DFT results

Formula; Space group; System; observed; Theory; Remark; Calculated band gap [eV]
C5H10F6N2O4Se2; P21/c; on the lattice of C5H10F6N2O4S2; -; DD-RSH-CAM; -; 8.53
C18H14O2Se2; P-1, no. 2; at 2 GPa; -; GLLB-SC; -; 0.85
BaNpO3; Pm-3m; -; -; HSE06; doubtful; 0.00
Sc3As2Se; P-3m1, no. 164; uniaxially strained by +1.5% along [11-20]; -; PBEsol; -; 0.00
rock-salt lanthanum monosulfide; Fm-3m, no. 225; -; band gap 0 eV (a metal, no gap); r2SCAN+rVV10; -; 0.00
Sn3Ge12Si; R3m, no. 160; -; -; HSE06; -; 0.00
W3Se4STe; Cm, no. 8; at 4 GPa; -; r2SCAN+D3(BJ); -; 0.84
BiTeS; C2/m, no. 12; -; -; HSE06; -; 0.00
Mo8Cu; I4/mmm, no. 139; lattice parameters set to TiMo8 values; -; HSE06; -; 0.00
CoZnCsH6; P312, no. 149; at 3 GPa; -; PBEsol+DMFT; -; 1.65
IrY4Te3; Cmmm, no. 65; -; -; LDA; -; 0.00
C2N2S3; Pnma, no. 62; -; -; GW (G0W0 from PBEsol); -; 5.02
carbon dioxide (CO2); Pbcn, no. 60; -; -; evGW0@r2SCAN; -; 11.02
Bi2O2Te; I4/mmm; +3% shear strain between [100] and [001]; -; r2SCAN-L; doubtful: the gap is so narrow that the bands may be crossed or inverted; 0.12
NiPt2Nb; I4/mmm, no. 139; -; -; GAM; -; 0.00
Sr2LaTaO6; C2/m; -; -; HSE06; -; 5.14
Al3Zn3Mn2; Pmmm, no. 47; -; -; r2SCAN; -; 0.00
PbSnBeMgP4; I-4, no. 82; -; -; r2SCANh; -; 1.33
RuTiBaO6; P-31m, no. 162; -; -; r2SCAN+rVV10; -; 0.00
PtBa4; Pm-3m, no. 221; -; -; HISS; -; 0.00
Mn4TiTaB2; Amm2, no. 38; uniaxially strained by +0.8% along [100]; -; r2SCAN; doubtful; 0.00
AgFe3Ti8; P4/mmm, no. 123; -; -; HSE12s; -; 0.00
AlPtV; P6_3/mmc, no. 194; AFM stacking of FM (0001) layers; -; PBEsol; -; 0.00
GaYbO3; Pnma, no. 62; -; -; r2SCAN; doubtful: a missing or small moment may come from starting with too little spin, or none; 0.00
Pb2Hg3Te5; I-4m2; -; -; B3LYP; -; 1.08
Ga2Co2Sc; I4/mmm, no. 139; lattice parameters set to YCo2Ga2 values; -; PBEsol+DMFT; -; 0.00
K2BaGeSSe3; P1, no. 1; -; -; GW (G0W0 from r2SCAN); -; 3.72
Al2Cu2NiPtTa2; P-4m2, no. 115; -; -; WC; -; 0.00
Nb2W2CN2; Imm2; on the lattice of Nb2Cr2CN2; -; HISS; -; 0.00
VNiCo4S8; R3m, no. 160; +2% (0001) biaxial strain; -; HSE06; doubtful: the step to a band edge, which was taken from another method's bands, may not hold here; 0.16
Bi2TaYO8; Imm2, no. 44; -; -; HSE06; -; 1.41
Al2PAs; P3m1, no. 156; -; -; HSEsol; -; 2.26